Rb4KH5 (R-3m), -3% biaxial strain in the (0001) plane | DSH | calculated smallest direct gap: 5.835 eV
Sr2Sn (Fm-3m) | r²SCANh | calculated smallest direct gap: 1.089 eV
BaHfP2O8 (C2/m), uniaxial strain ε = +1.5% along [001] | DD-PBE0+SOC | calculated smallest direct gap: 8.715 eV
Sb2Se2Te (R3m) | HSE06+D3(BJ) | calculated smallest direct gap: 0.440 eV
Cd2Hg3Te5 (R3m), -3% biaxial strain parallel to (0001) | HISS | calculated smallest direct gap: 0.761 eV | energy relative to the unstrained cell: 16.78 meV/atom | mean in-plane stress, positive in tension: -2.636 GPa
RbGeO6I (P312) | PBEsol+D3(BJ) | calculated smallest direct gap: 2.861 eV
MgGa2GeN4 (I-42m), -1% uniaxial strain along [001] | HSE06 | calculated smallest direct gap: 3.430 eV | energy relative to the unstrained cell: 0.476 meV/atom | uniaxial stress, positive in tension: -1.302 GPa
WSSe (R3m), at 6 gigapascals | DD-RSH-CAM | calculated smallest direct gap: 2.346 eV [experimental value: WSSe (alloy, P63/mmc): optical gap = 1.77 eV (1 layer, micro-photoluminescence peak)]
CaZn3SeTe3 (R3m), at 2 gigapascals | HSE06 | calculated smallest direct gap: 2.400 eV
MgIn2SnAs4 (I-42m), +1% biaxial strain parallel to (001) | evGW0@r²SCAN | calculated smallest direct gap: 0.818 eV
GaAsSiSe (P3m1) | GW (G0W0@HSE06) | calculated smallest direct gap: 2.247 eV
Ag2Al2Se2TeS (P1) | CAM-B3LYP | calculated smallest direct gap: 4.973 eV
Y2O2Te (I4/mmm), uniaxial strain ε = +1.6% along [100] | SCAN0 | calculated smallest direct gap: 3.896 eV
rutile SnO2 (P42/mnm), -3.6% biaxial strain parallel to (100) | r²SCAN-L | calculated smallest direct gap: 1.763 eV [experimental value: unstrained SnO2 (rutile, P42/mnm): band gap = 3.6 eV (single crystal)]
InAl3P2As2 (P-4m2), uniaxial strain ε = -1% along [110] | DD-RSH-CAM | calculated smallest direct gap: 2.013 eV
Mg2CdZn3S6 (P3m1) | HSE06 | calculated smallest direct gap: 3.103 eV
Cs2PtCl2Br2 (Pmm2) | r2SCAN | calculated smallest direct gap: 2.186 eV
Zr2SSe3 (P-1) | HSE06 | calculated smallest direct gap: 1.059 eV
KLi2As (R3m), fixed KLi2P cell | B3LYP | calculated smallest direct gap: 1.329 eV
Ga2Al3N5 (I4/mmm) | DD-r²SCANH | calculated smallest direct gap: 4.769 eV [experimental value: Ga2Al3N5 (alloy, P63mc): band gap = 5.0 eV (film, 10 K, band-edge photoluminescence peak)]
Cs3F2Br (P-3m1), -3% biaxial strain parallel to (10-10) | HSE12+SOC | calculated smallest direct gap: 5.786 eV
YAsO2F2 (P-4m2) | HSE06 | calculated smallest direct gap: 3.590 eV | median energy of the optical transitions: 7.771 eV
cubic perovskite CaSnO3 (Pm-3m) | HISS | calculated smallest direct gap: 6.047 eV
CsRb2Ir3S6 (Cm), +1% biaxial strain parallel to (001) | mBJ | calculated smallest direct gap: 2.091 eV